PbSO4 (#141) by DFT-r2SCAN -> ΔEf -1.53 eV/atom; vs measured: PbSO4 (BaSO4 type, Pnma): formation enthalpy -219.9 kcal/mol (298 K)
Nb3Zn (#223) by DFT-r2SCAN -> incompressibility 168 GPa
LiMnF3 (#221) by DFT-r2SCAN -> volumetric mass density 4.21 g/cm3, signed distance to the hull of all other phases (positive above) 341 meV atom⁻¹, atomization energy per atom 4.15 eV/atom
CsMn4As3 (#123) by DFT-PBE -> volumetric mass density 5.32 g/cm3, signed distance to the hull of all other phases (positive above) 48 meV atom⁻¹, atomization energy per atom 3.39 eV/atom, DOS(EF) 0.21 per eV per atom
Tm3Pt5Al (#189) by DFT-PBE -> volumetric mass density 14.77 g/cm3, signed distance to the hull of all other phases (positive above) 14 meV atom⁻¹, DOS(EF) 0.53 per eV per atom
elpasolite Cs2NaLuF6 by DFT-HSE06 -> ΔEf -3.44 eV/atom
LaCoC (#194) by DFT-r2SCAN -> highest magnetic moment on any atom 1.12 μB, volume magnetization μ0M 0.00 T, min(E_non-FM) − EFM -141 meV per magnetic atom
Ba2ZnF6 (I4/mmm) by PBE0 -> magnetization M 0.00 Bohr magnetons per atom
NaPF6 (Fm-3m) by DFT-PBE -> incompressibility 21 GPa
K3BP2 (C2/c) by DFT-PBE -> cell volume per atom 29.7 Å^3/atom; vs measured: volume 29.20 Å³/atom (diffraction)
ZnSeO3 (R-3) by DFT-HSE06 -> theoretical VBM–CBM gap 4.84 eV
BaLa2Be2HfO8 (#147) by DFT-HSE06 -> cell volume per atom 12.9 Å^3/atom
Heusler Ru2VGa by DFT-r2SCAN -> volumetric mass density 10.06 g/cm3, atomization energy per atom 5.58 eV/atom, DOS(EF) 0.13 per eV per atom
Li5Mg3MoO8F (#1) by DFT-r2SCAN -> shear modulus of elasticity 74 GPa, Young's modulus E 180 GPa
FeNiP (#129) by DFT-r2SCAN -> magnetization M 0.00 Bohr magnetons per atom
GdCuGa (#62) by DFT-r2SCAN -> ΔEf -0.52 eV/atom
Li2GaAlO4 (#31), start: r²SCAN by G0W0 from r2SCAN -> smallest direct energy gap from single-shot GW with r²SCAN orbitals and eigenvalues 7.05 eV, lowest direct bandgap relative to the fundamental bandgap (one-shot GW from r2SCAN) 0.01 eV
NbVB4 (#191) by DFT-r2SCAN -> cell volume per atom 8.5 Å^3/atom
PbMgGe2O6 (#147) by r2SCAN+rVV10 -> shear modulus of elasticity 44.9 GPa, Young's modulus E 109 GPa
Mn15CrO24 (#148) by r2SCAN+U -> theoretical Eg^dir 0.14 eV
Y2ScC4S (#44) by DFT-r2SCAN -> magnetization M 0.00 Bohr magnetons per atom
NaAlC (#194) by DFT-r2SCAN -> volumetric mass density 2.27 g/cm3, atomization energy per atom 3.97 eV/atom
LaBe2H7 (#4) by DFT-PBEsol -> cell volume per atom 9.5 Å^3/atom
Rb2Sr(O2)2 (#72) by DFT-r2SCAN -> ΔEf -1.56 eV/atom